DFT results

Ge1 Ir3 Pd1 Si1 (space group Pmma, orthorhombic), on the lattice of PdNi3GeSi / PBE / density of states within about 0.4 eV of the Fermi level: 0.534 states/eV per atom
Re1 S8 Ta1 Ti2 (space group P2/m, monoclinic) / LDA (remark: doubtful: it includes the strain energy of another functional's geometry) / formation energy: -1.14 eV per atom
KNa2SbBr6 (space group P4/m) / PET-MAD-S 1.6 (machine-learned potential) / formation energy: -1.34 eV per atom
Al1 Ga1 In4 P6 (space group Cm, monoclinic), +3% uniaxial strain along [100] / PBE / mean electron effective mass: 0.06 electron masses
Be2 C1 Li2 Te1 (space group P4mm, tetragonal) / PBE (remark: doubtful: the cell is unstable against strain in DFT) / elastic constant C11: 153.5 GPa / elastic constant C12: 51.02 GPa / elastic constant C13: 15.86 GPa / elastic constant C33: 71.89 GPa / elastic constant C44: -21.63 GPa
ordered Si0.5Ge0.25Sn0.25 (space group R3m, rhombohedral) / PW91 / density of states within about 0.2 eV of the Fermi level: 0.047 states/eV per atom
Hf1 Nb1 O8 Zr2 (space group Pmm2, orthorhombic), +1.2% biaxial strain in the (001) plane / WC (remark: doubtful: the average over energy may be far from the value at the Fermi level itself, and can even change the other way) / density of states within about 0.4 eV of the Fermi level: 0.253 states/eV per atom
BaHfS3 (space group Pm-3m) / PBEsol (remark: without LO-TO splitting) / highest zone-center phonon frequency: 347 cm⁻¹
ordered W0.5Mo0.5 (space group Cmmm, orthorhombic), -1% biaxial strain in the (100) plane / vdW-DF-cx (remark: doubtful: it includes the strain energy of another functional's geometry) / energy relative to the unstrained cell: 6.301 meV/atom
Hg3Zn5S8 (space group P3m1), +2% biaxial strain in the (0001) plane / AM05 / volume: 22.4 Å³ per atom
Cr1 Mo2 N4 Nb1 (space group P-6m2, hexagonal) / PBE (remark: doubtful: it includes the strain energy of another functional's geometry) / formation energy: -0.56 eV per atom
Ti2NbVN4 (space group C2/m), -0.8% biaxial strain in the (100) plane / MACE-MPA-0 (machine-learned potential) / volume: 9.6 Å³ per atom
Cl3 Cs2 I3 Pb1 (space group R3m, rhombohedral) / rSCAN (remark: doubtful: it includes the strain energy of another functional's geometry) / formation energy: -1.32 eV per atom
Fe1 P1 S3 (space group C2/m, monoclinic) / rVV10 / formation energy: -0.34 eV per atom
Mg2NiCd2Zn (space group F222), -1% uniaxial strain along [100] / vdW-DF2 / volume: 19.2 Å³ per atom
H1 I1 Mn1 (space group P63/mmc, hexagonal) / MS2 / calculated band gap: 0.36 eV
Be1 Lu2 P2 S1 (space group P-6m2, hexagonal) / PET-MAD-S 1.6+D3(BJ) (machine-learned potential) / formation energy: -1.21 eV per atom
Cd1 O1 (space group P4/nmm, tetragonal), on the lattice of SnO / rVV10 / mean distance to the nearest neighbour: 2.197 Å / mean distance from the Cd site to its 4 nearest neighbours: 2.197 Å
Ge (space group I4/mmm, tetragonal) / GFN1-xTB (tight binding) / volume: 25.5 Å³ per atom [experimental value: Ge (Fd-3m): volume 22.63 Å³/atom (298 K, diffraction)]
Ga2 In1 S6 Sc1 (space group R3, rhombohedral) / WC / volume: 19.9 Å³ per atom
HfZr2TiO8 (space group Pmm2) / LDA / calculated smallest direct gap: 2.905 eV
Al2 Lu1 O6 Y1 (space group P-3m1, trigonal), +1% biaxial strain in the (10-10) plane / MACE-MPA-0 (machine-learned potential) / volume: 11.8 Å³ per atom
KLaHf2O6 (space group Pmm2) / RPBE (remark: doubtful: it includes the strain energy of another functional's geometry) / formation energy: -3.02 eV per atom
Na2 O1 S1 (space group P31m, trigonal) / mBJ / mean electron effective mass: 0.70 electron masses
Ge1 Si5 (space group Cm, monoclinic), +2.4% biaxial strain in the (001) plane, other dimensions held / GFN1-xTB (tight binding) / calculated band gap: 0.43 eV
Y3TaO7 (space group Cmcm), -1% biaxial strain in the (001) plane / PET-OMat-S (machine-learned potential) / energy relative to the unstrained cell: 2.360 meV/atom / mean in-plane stress, positive in tension: -2.859 GPa
Ag2CrO2F (space group C2/m) / PBE+U / formation energy: -1.51 eV per atom
rock-salt PbTe (space group Fm-3m) / PBE / calculated band gap: 0.71 eV [experimental value: band gap 0.26 eV]
ordered Ga0.5Al0.5P (space group Pmc21, orthorhombic) / PBEsol / mean electron effective mass: 0.31 electron masses
Sb2SSeI2, sheet, +3% biaxial strain in its plane / PBE+D3 / mean electron effective mass: 0.43 electron masses
InAlP2 (space group P-4m2), +1% uniaxial strain along [001] / GFN1-xTB (tight binding) / energy relative to the unstrained cell: 0.377 meV/atom / uniaxial stress, positive in tension: 0.510 GPa
rock-salt KH / MACE-MPA-0 (machine-learned potential) / shear modulus (Hill average): 11.78 GPa / Young's modulus (Hill average): 29.75 GPa / elastic constant C11: 38.76 GPa / elastic constant C12: 12.03 GPa / elastic constant C44: 10.82 GPa